Computed values

Calculations on the (010) surface of CsTlTeSe2 (C2/m) (8.1 Å film) with r2SCAN yield a nearest-neighbor distance averaged over all atoms of 2.968 Å, a distance between the top and bottom atomic planes of the slab of 5.559 Å and a shortest interatomic distance of 2.621 Å.

Calculations on a two-dimensional (2D) nanosheet of TaWS3Se (Pm, monoclinic) (1 layer) with rev-vdW-DF2 yield a theoretical E_gap of 0.00 eV.

Calculations on the L12 ZrPt3(111) surface (Pm-3m, cubic) (4.6 Å film) with HSE12 yield a theoretical E_gap of 0.00 eV.

With PBEsol, we obtain for the Pt4Pd4Bi(110) surface (I4/mmm, tetragonal) (12.0 Å film) a surface formation energy of 2.12 J m⁻².

With r2SCAN, we obtain for Ti3Fe5RuSi2Ge (Cm, monoclinic) a polycrystalline shear wave velocity of 4.507 km s⁻¹ and a Debye temperature (elastic) of 653.5 K.

Calculations on Sc2CoSiGe (C2/m, monoclinic) with LDA (remark: doubtful: it includes the strain energy of another functional's geometry) yield a ΔEf of -0.89 eV atom⁻¹.

Calculations on the PdTeI(001) surface (P42/mmc, tetragonal) (11.2 Å film) with r2SCAN yield a nearest-neighbor distance averaged over all atoms of 2.648 Å, a distance between the top and bottom atomic planes of the slab of 8.562 Å and a shortest interatomic distance of 2.591 Å.

With PBEsol, we obtain for HgZnS2 (Cm, monoclinic) a ΔEf of -0.50 eV atom⁻¹.

Calculations on Sc2FePt (P4/mmm) with mBEEF yield a theoretical E_gap of 0.00 eV.

With r2SCAN, we obtain for the (11-20) surface of AuAg4In (P3m1) (4.4 Å film) a surface formation energy of 0.88 J m⁻².

With vdW-DF-cx, we obtain for the (100) surface of Ca3Ag2 (P4/mbm) (8.0 Å film) (remark: doubtful) a density of states within about 0.2 eV of the Fermi energy of 0.869 states/eV per atom.

With r2SCAN+D3(BJ)-ATM, we obtain for the (100) surface of Ba5Se4Te (Immm) (7.0 Å film) (remark: doubtful: it includes the strain energy of another functional's geometry) a surface formation energy of 0.78 J m⁻².

Calculations on neutral Mg_La in MgLaNi2Si2 (P-3m1, trigonal) (24-atom cell, from the pure elements) with SevenNet-0 (machine-learned potential) yield an energy of formation of 2.00 eV.

Calculations on Zr2Rh3Ni3 (Pmmm) with r2SCAN yield a magnetic moment per atom of 0.21 Bohr magnetons per atom.

With revPBE0, we obtain for V substituting for Sc in wolframite-type ScNbO4 (P2/c) (1 in 4) a theoretical largest energy gap near the Fermi level of 3.919 eV, a theoretical HOMO-LUMO energy gap ΔEHL of 3.919 eV, a total magnetic moment per cell of 2 Bohr magnetons and a maximum site-projected spin moment of 1.852 Bohr magnetons. When undoped ScNbO4 (monoclinic wolframite-type, P2/c) is measured, the band gap is 4.8 eV (powder, UV-vis diffuse reflectance).

With HSEsol, we obtain for NaLiCuAs (Ama2) a theoretical E_gap of 0.90 eV.